Crystal  Space group  Method  Result  experiment
Ba$_{5}$Se$_{3}$Cl$_{4}$  R-3m, No. 166  r2SCAN+rVV10  mean atomic volume 34.1 Å³/atom  -
Ba(N$_{3}$)$_{2}$  P2$_{1}$/m, No. 11  PBE0  PBE0 band gap 5.84 eV  -
Na$_{2}$Zn$_{5}$Sc$_{2}$S$_{9}$  P3m1, No. 156  HSE06  computed E$_{g}$^dir 3.43 eV  -
Hf$_{2}$BeZnB  Amm2, No. 38  r²SCAN  mean atomic volume 13.8 Å³/atom  -
YSbBr$_{6}$  P-31m, No. 162  HSE06+D3  computed bandgap 3.31 eV  -
Ca$_{3}$GeSe$_{4}$  Pmn2$_{1}$, No. 31  HSE06  computed bandgap 1.47 eV  -
HgZnPO$_{4}$  P-1, No. 2  r²SCAN  theoretical density 5.28 g/cc; E$_{hull}$ (compound itself excluded from the hull) 16 meV/atom; cohesive energy of the solid 4.18 eV/atom  -
K2PdP2  Cmcm  r2SCAN+rVV10  mean atomic volume 24.0 Å³/atom  volume 26.05 Å³/atom (diffraction)